{"compound": "rhombohedral Li₂CoMn₃O₈", "space_group": "R3m", "system": "+0.5% (0001) biaxial strain", "method": "GGA-PBEsol", "εzz (z normal to the (0001) plane) [%]": -0.417}
{"compound": "rhombohedral ZnSiN₂", "space_group": "R3m", "method": "GGA-PBEsol", "bulk elastic modulus [GPa]": 186}
{"compound": "hexagonal TaNbS₂Te₂", "space_group": "P-6m2", "system": "-3% (0001) biaxial strain", "method": "PBE+D3(BJ)", "calculated band gap [eV]": 0.00}
{"compound": "trigonal Mo₂Se₃Te", "space_group": "P3m1", "system": "-2.4% (0001) biaxial strain", "method": "PBE+D3(BJ)", "remark": "doubtful", "harmonic mean of the directional hole effective masses [mₑ]": 1.839}
{"compound": "trigonal In₄Al₂As₃Sb₃", "space_group": "P3m1", "method": "PET-OMat-S (machine-learned potential)", "stiffness matrix element C44 [GPa]": 21.21, "Poisson's ratio (Voigt–Reuss–Hill average)": 0.277, "calculated Vickers hardness (empirical relation) [GPa]": 3.605, "polycrystalline P-wave velocity [km s⁻¹]": 3.955, "transverse wave speed cT in a polycrystalline solid [km s⁻¹]": 2.198, "Debye characteristic temperature from elastic data [K]": 232.3}
{"compound": "orthorhombic Nb₂Ta₂CN₃", "space_group": "Cmmm", "method": "PET-MAD-S 1.6 (machine-learned potential)", "polycrystalline shear modulus in the Voigt-Reuss-Hill approximation [GPa]": 130.5, "VRH Young's modulus [GPa]": 339.6, "Poisson's ratio (Voigt–Reuss–Hill average)": 0.302, "polycrystalline P-wave velocity [km s⁻¹]": 6.343, "transverse wave speed cT in a polycrystalline solid [km s⁻¹]": 3.380, "Debye characteristic temperature from elastic data [K]": 506.5}
{"compound": "K2PtCl6-type Rb₂TiCl₆", "method": "GGA-PBEsol", "V/N [Å³/atom]": 26.9, "experimental value": "volume 27.13 Å³/atom (diffraction)"}
{"compound": "monoclinic CoVAsO₆", "space_group": "Cc", "method": "r²SCAN+rVV10", "maximum site-projected spin moment [μ_B]": 2.504}
{"compound": "HfGeO4", "space_group": "P-4m2", "method": "GGA-PBE", "me* [mₑ]": 0.24}
{"compound": "orthorhombic Nb₂S₅", "space_group": "Pbam", "method": "HSE06 hybrid DFT", "calculated band gap [eV]": 0.94}
{"compound": "RuW7", "space_group": "Im-3m", "method": "SevenNet-l3i5 (machine-learned potential)", "V/N [Å³/atom]": 16.1}
{"compound": "tetragonal AgTlSe₂", "space_group": "I-4m2", "method": "MACE-MPA-0 (machine-learned potential)", "enthalpy of formation [eV per atom]": 0.02}